Computed values

The (110) surface plane of AuSn (space group Pnma) (9.9 Å film) was studied in DFT-r2SCAN, where its electron work function equals 4.3 eV. Within DFT-r2SCAN, the (11-20) surface plane of Ti2RhN (space group R-3m) (7.3 Å film) is found to have a density of electronic states g(E) within roughly 0.2 eV on either side of the Fermi level of 0.813 states/eV per atom. Within OFR2, TaNbPt2Si2 (space group Pmn2_1) (remark: doubtful: it includes the strain energy of another functional's geometry) is found to have a mixing enthalpy with respect to Pnma NbPtSi and Pnma TaPtSi of -1.886 meV/atom. Within DFT-HSE06, Rb2CdF2Cl2 (space group I4/mmm) is found to have a unit-cell parameter a of 4.616 angstrom, a c-axis length of 16.06 angstrom, a volumetric mass density of 3.807 g/cm3, a mean nearest-neighbour distance of 2.602 angstrom and a closest atom–atom distance of 2.308 angstrom. Mg3Pd5AuZn3 (space group Imm2) was studied in DFT-r2SCAN, where its E_f equals -0.6 eV per atom. Mg_Te (4-fold site) in Ga2Te5 (space group I4/m) (1 in 40) was studied in revM11, where its calculated max. energy gap near EF equals 5.524 eV and its calculated occupied-unoccupied gap equals 5.524 eV. In the lab, Ga2Te5 (I4/m) shows a smallest direct gap of 1.36 eV (film, optical absorption corrected for scattering). Within DFT-PBEsol, the (100) surface plane of LaScAl2O6 (space group Imm2) (5.3 Å film) (remark: doubtful: the cells may differ in a second way, such as a distortion that only some of them made, so their differences needn't come from the stated change) is found to have an E_surf of 1.2 J/m^2. Neutral W_Mo (next to 6 Se) in WMo3Se7Te (space group Pm) (24-atom cell, from the pure elements) was studied in DFT (LDA) (remark: doubtful: it includes the strain energy of another functional's geometry), where its energy of formation equals 0.4 eV.